Crystal; Symmetry; Case; Theory; Remark; Result; measured
Ru2GeTa; P4/mmm; -; MACE-MPA-0 (machine-learned potential); doubtful: the cell is unstable against strain in DFT; "shear modulus (Hill average) 73.36 GPa; Young's modulus (Hill average) 200.5 GPa; elastic constant C11 282.2 GPa; elastic constant C12 203.9 GPa; elastic constant C13 237.0 GPa; elastic constant C33 388.5 GPa"; -
Nb3Ti; P4/mmm, #123; -; DFT-PBE; -; "density of states within about 0.2 eV of the Fermi level 1.670 states/eV per atom; mean Fermi velocity 3.887 10⁵ m/s"; -
Al2AsGaP2; I-4m2, #119; -; DFT-PBEsol; -; formation energy -0.46 eV/atom; -
Cu2O; Pn-3m; +1% uniaxial strain along [001]; DFT-PBEsol; -; volume 12.6 Å³/atom; unstrained Cu2O (Pn-3m): volume = 12.97 Å³/atom (diffraction)